DFT results

Crystal	Symmetry	Case	Functional	Remark	Result	measured
TiMo2	Cmmm	-	HISS	-	calculated energy band gap 0.00 eV	-
Gd3KNa2S6	C2/m	-	r²SCAN	doubtful	CBM effective mass 0.54 m_0	-
Cs2ZnSi	Cmcm	-	SCAN	-	volume 37.7 Å³/atom	-
Sn3GeS8	P1	-	GGA-PBEsol	-	ΔHf -0.26 eV atom⁻¹	-
RuGe2	C2/m	+1% [100] uniaxial strain	mBEEF	-	volume 15.3 Å³/atom	-
PbFe2S4	I4/m	-	HSE03	-	calculated energy band gap 1.53 eV	-
YScO4	Cm	-	PET-OMAD-S (machine-learned potential)	-	lowest zone-centre optic mode frequency (negative when imaginary) 163.7 cm-1	-
Ga5P3As2	Imm2	-	PET-MAD-S 1.6+D3(BJ) (machine-learned potential)	-	Debye temperature ΘD from the average sound velocity 376.0 K	-
MgCdSn2Sb4	I-4	-	GGA-PBEsol	-	volume 34.3 Å³/atom	-
ZrCoNiSi2	I-4m2	-	HSE	-	calculated energy band gap 0.00 eV	-
LiAg2Ga3O6	C2/m	-	HSE	-	ΔHf -1.46 eV atom⁻¹	-
rock-salt aluminum phosphide	Fm-3m	-	GFN1-xTB (tight binding)	-	volume 17.3 Å³/atom	-
MoTiSiGe3	C2	-2.25% biaxial strain parallel to (010)	r²SCAN	-	density of electronic states g(E) within roughly 0.2 eV on either side of the Fermi level 0.290 states/eV per atom; E_strain 17.31 meV atom⁻¹; mean in-plane stress (negative in compression) -8.976 GPa	-
HgSn2ZnTe4	C2/m	-	PET-OMat-S (machine-learned potential)	-	ΔHf -0.20 eV atom⁻¹	-
Co9Al2Ga	Immm	-	SevenNet-0 (machine-learned potential)	-	bulk elastic modulus 200 GPa	-
MnPt4	I4/m	-	GGA-PBEsol	not the ground state; without LO-TO splitting	highest-frequency Γ mode without LO–TO splitting 195 cm-1	-
Ba2NI	P63/mmc	0.5 GPa	HISS+SOC	-	calculated energy band gap 2.33 eV	-
Sc3CuAl3Ge2	P-62m	-	TASK	doubtful	density of electronic states g(E) within roughly 0.2 eV on either side of the Fermi level 0.444 states/eV per atom	-
ScIn2AlO6	C2/m	-	DD-r²SCANH	-	calculated energy band gap 3.94 eV	-
β-Sn	I41/amd	-	PET-OMAD-S (machine-learned potential)	without LO-TO splitting	highest-frequency Γ mode without LO–TO splitting 130 cm-1	highest zone-centre phonon = 132.5 cm⁻¹ (β-Sn, Γ5 mode, neutron scattering)
CaReF6	R-3	+1% biaxial strain in the (11-20) plane	GGA-PBEsol	-	out-of-plane strain normal to (11-20) -0.090 %	-
InAl2NAs2	I-4m2	+3% biaxial strain parallel to (001)	r²SCAN	-	calculated direct gap Eg,dir 0.409 eV	-
Ba2Au4ZnGaIn2	C222	-	r²SCAN	without LO-TO splitting	highest-frequency Γ mode without LO–TO splitting 152 cm-1	-
AlHCl	I4/mmm	-	r²SCAN	-	ΔHf -0.23 eV atom⁻¹	-
LaCu2Ga	R-3m	-	GGA-PBEsol	-	bulk elastic modulus 82 GPa	-
Na2POF5	Imm2	-	PBEsol+U	-	lowest zone-centre optic mode frequency (negative when imaginary) -77.32 cm-1	-
Li2SrPbP2	P-3m1	-	GGA-PBEsol	without LO-TO splitting	highest-frequency Γ mode without LO–TO splitting 379 cm-1	-
B1 indium nitride	-	-	GGA-PBEsol	-	volume 12.5 Å³/atom	InN (P63mc): volume = 15.39 Å³/atom (diffraction)
MoZr2N	C2/m	-	r²SCAN	-	volume 16.7 Å³/atom	-
rock-salt strontium oxide	Fm-3m	-	r²SCAN	-	volume 17.3 Å³/atom	volume = 17.19 Å³/atom (298 K, diffraction)
PtPd2	P-3m1	+3% (0001) biaxial strain, out-of-plane dimension fixed	SevenNet-0 (machine-learned potential)	-	E_strain 35.03 meV atom⁻¹; mean in-plane stress (negative in compression) 10.71 GPa	-
ZnAlSbTe	R3m	-	GGA-PBEsol	-	ΔHf -0.25 eV atom⁻¹	-